Task: estimate the PBEsol result for TiMoN (P4/mmm, no. 123).
Answer: calculated band gap 0.00 eV

Task: estimate the r2SCAN+rVV10 result for fluorite-type CoSi2 (Fm-3m) (+2% biaxial strain in the (110) plane).
Answer: calculated band gap 0.00 eV

Task: estimate the HSEsol result for Nb₄Rh₄Ga₂BiSb (I4̄, no. 82).
Answer: calculated band gap 0.98 eV

Task: estimate the r²SCAN result for wurtzite BeO ([0001]–[11̄00] shear strain: +3.6%).
Answer: calculated band gap 8.42 eV
In experiments on unstrained BeO (wurtzite, P63mc), the band gap is 10.6 eV.

Task: estimate the PBEsol+D3(BJ) result for zinc-blende ZnS (F-43m).
Answer: calculated band gap 2.20 eV
As measured, it has a band gap of 3.66 eV (zincblende, 300 K, direct).

Q: What does WC give for ScPtPdIn (F4̄3m, no. 216)?
A: The calculated band gap is 0.00 eV.

Task: estimate the HSEsol result for ilmenite-type MgSnO3 (R-3).
Answer: calculated band gap 4.41 eV
In the lab, MgSnO3 (phase not stated) shows an optical gap of 3.38 eV (film, direct allowed, spray-deposited from 1:1 Mg:Sn solution, annealed at 500 C, Tauc plot).

Q: What does PBEsol+DMFT give for TiB₃ (C2/m, no. 12)?
A: The calculated band gap is 0.00 eV.

Q: What does HSE06 give for BeZn₂SeTe₂ (P6₃mc, no. 186) (in the BeZn₂STe₂ lattice)?
A: The calculated band gap is 1.90 eV.

Task: estimate the RS-DDH result for CsNaMg₂As₂ (P4mm, no. 99).
Answer: calculated band gap 1.60 eV

Q: What does r²SCAN give for HfTiO₄ (I4₁md, no. 109) (uniaxial strain ε = +1.2% along [001])?
A: The calculated band gap is 2.74 eV.
As measured, HfTiO4 (orthorhombic, Pbcn) has an optical gap of 3.42 eV (nanostructure, nanocrystalline sputtered film, allowed indirect transition, optical transmission).

Task: estimate the PBEsol result for Sr₂OsH₆ (Fm3̄m, no. 225).
Answer: calculated band gap 2.33 eV

Q: What does B1WC give for Pb₅SSe₃Te (I4mm, no. 107)?
A: The calculated band gap is 1.00 eV.

Task: estimate the LDA result for CuPt3 (Pmmm).
Answer: calculated band gap 0.00 eV

Q: What does PBEsol give for In₂GaAlP₄ (Cm, no. 8)?
A: The calculated band gap is 1.09 eV.
Measurements on Al0.25Ga0.25In0.5P (alloy, F-43m) find a band gap of 2.25 eV (disordered alloy, at direct-indirect crossover composition).

Q: What does PBEsol+D3 give for Cs₃KAu₄ (Pm3̄m, no. 221) (in the Cs₃RbAu₄ lattice)?
A: The calculated band gap is 0.70 eV.